Computed values

r2SCAN gives Ta2Nb3C2N3 [Amm2] (+3.6% biaxial strain in the (001) plane) a longest distance from N to its first shell of neighbours of 2.312 Å and a strain normal to the (001) plane of -1.980 %. r2SCAN+rVV10 predicts that PtHf2Se4Te2 [P3m1, no. 156] has a density of states within about 0.2 eV of the Fermi level of 0.147 states/eV per atom. WC predicts that Zr2CaPbO6 [I-42m, no. 121] has a calculated smallest direct gap of 3.250 eV. PBEsol predicts that In5Ag7 [Imm2, no. 44] has a lattice constant a of 3.144 Å, a lattice constant b of 27.81 Å, a lattice constant c of 5.232 Å, a density of 9.649 g/cm³, a mean distance to the nearest neighbour of 2.886 Å and a shortest distance from Ag to its first shell of neighbours of 2.873 Å. PET-OMat-S (machine-learned potential) predicts that SnNiCu2 [Cmcm, no. 63] (biaxially strained by -0.5% in the (001) plane) has a volume of 13.8 Å³ per atom. Experimentally, unstrained SnNiCu2 (Fm-3m) has a volume of 13.26 Å³/atom (diffraction). CHGNet 0.3.0 (machine-learned potential) gives NiCoLa2 [R3m, no. 160] (at 2 gigapascals) (remark: doubtful: it relaxed to a cell whose proportions differ from the given one's by over 8%) a volume of 24.1 Å³ per atom. LDA gives CrWTaC [P-3m1, no. 164] (uniaxial [0001] strain of -2.4%) a volume of 12.4 Å³ per atom. rev-vdW-DF2 predicts that PtSn3Se8 [C2/m, no. 12] has a shortest distance from Pt to its first shell of neighbours of 2.537 Å and a longest distance from Pt to its first shell of neighbours of 2.540 Å.